Calculated properties

Compound  Space group  Case  Theory  Remark  Volume per atom [Å3/atom]  lab value
Ta3NbW2  P4/mmm  -  HSE12  -  17.2  -
CdSiPAs  I2_12_12_1  -  PET-OMAD-S (machine-learned potential)  -  22.2  -
InBSb2  P-4m2  uniaxial [100] strain of +2%  HSE12s  -  25.7  -
Ba2Ag5BiSe6  C2/m  -  BEEF-vdW  -  27.6  -
Pd3GeSi2  P4/mmm  -  PET-MAD-S 1.6 (machine-learned potential)  -  14.9  -
AuGeAs2  C2/m  -  HSE06  -  20.2  -
NbN  P-62m  -  HISS  -  11.1  NbN (Fm-3m): volume = 10.52 Å³/atom (diffraction)
TiMo2Co  Imm2  -  EAM (force field)  -  15.3  -
Sc6Bi2SbS3  C2/m  uniaxial [010] strain of +0.8%  HSE06  -  21.6  -
Ir3In  I4/mmm  -  r2SCAN+rVV10  -  15.4  -
Zr2Zn3Ge  Pmm2  -  r2SCAN+SOC  -  17.0  -
sodium hydroselenide  R-3m  -  SCAN0  -  18.9  -
ZnCuGaAl  Cmme  -  optB88-vdW  -  15.1  -
Ba2SeS2  C2/m  -  r2SCAN  -  31.3  -
Ba2NiAgN  P4/mmm  -  WC  -  23.1  -
HfTiSnS6  R3  -  rVV10  -  22.2  -
Cd2Zn2Se3Te  Pm  -  r2SCAN  -  27.2  -
FrLiHgTeSe  C2221  -  mBEEF  -  33.0  -
Ca3In3S3I2Cl  Cm  -  r2SCAN+rVV10  -  30.5  -
YAlTe2  Pm  -  MS-PBEl  doubtful: this method may have relaxed the cell to another structure than the given one  26.7  -
BaSr2InO  P4/mmm  -  PBEsol  -  28.7  -
MnGa4  Im-3m  -  PBEsol  -  16.8  -
NiAlGe  F-43m  pressurized to 8 GPa  r2SCAN  -  13.8  -
Zr2AuCd  P4mm  -  WC  -  20.2  -